When BeO (wurtzite, P63mc) is measured, the band gap is 10.6 eV. B3PW91 gives zinc-blende beryllium oxide a computed E_gap of 9.00 eV.
PET-OMat-S (machine-learned potential) gives MnSn in No. 198 (at the lattice parameters of MnGe) (remark: without LO-TO splitting) a highest-frequency Γ mode without LO–TO splitting of 352 cm^-1.
r²SCAN+D3(BJ)-ATM predicts that diyttrium carbide electride ((0001) plane strained biaxially by -1.6%) has an electronic density of states near the Fermi level (within about 0.2 eV) of 0.760 states/eV per atom, a mean magnitude of the group velocity on the Fermi surface of 2.474 10⁵ m/s, a strain energy per atom of 7.347 meV atom⁻¹ and a mean in-plane stress σ_∥ (positive = tensile) of -3.264 GPa.
PBEsol gives Mg4AuTl in I422 a lowest zone-centre optic mode frequency (negative when imaginary) of 49.24 cm^-1.
As measured, MgSe (zinc blende, F-43m) at ambient pressure has a band gap of 4.05 eV (300 K). HSE06 gives rock-salt magnesium selenide in No. 225 (P = 1.5 GPa) a computed E_gap of 2.70 eV.
PBEsol predicts that Co2WSi6 in No. 21 has an electronic density of states near the Fermi level (within about 0.2 eV) of 0.740 states/eV per atom.
LDA predicts that CsCa4As3 in No. 123 (remark: doubtful: it includes the strain energy of another functional's geometry) has a formation energy per atom of -0.94 eV atom⁻¹.
TM predicts that ZrRu2In in No. 225 has a V/N of 16.7 A^3/atom.
DD-r²SCANH gives LaTeCl in Pnma a computed direct band gap of 1.915 eV.
HSE06 predicts that Ga3AlAs2Sb2 in No. 156 has a computed direct band gap of 0.217 eV.
r²SCAN predicts that HfZrInAl in P4mm has an intrinsic resistivity at 300 K of 20.9 μΩ cm.
PET-MAD-S 1.6+D3(BJ) (machine-learned potential) gives CuAgB2S4 in No. 82 a B_0 of 113 GPa.
r²SCAN gives RbLi2YCl6 in No. 148 (remark: doubtful) a hole effective mass (harmonic mean over directions) of 1.613 m_e.
r²SCAN predicts that AgBO2 in C2/m (remark: without LO-TO splitting) has a highest-frequency Γ mode without LO–TO splitting of 1236 cm^-1.
When unstrained CuInO2 (R-3m) is measured, the volume is 13.60 Å³/atom (diffraction). HISS gives delafossite copper indium oxide in No. 166 (+0.75% axial strain in the [11-20] direction) a V/N of 13.5 A^3/atom.
r²SCAN predicts that MgLi2SiTe4 in No. 121 (+1% axial strain in the [100] direction) has a static relative permittivity of 7.7.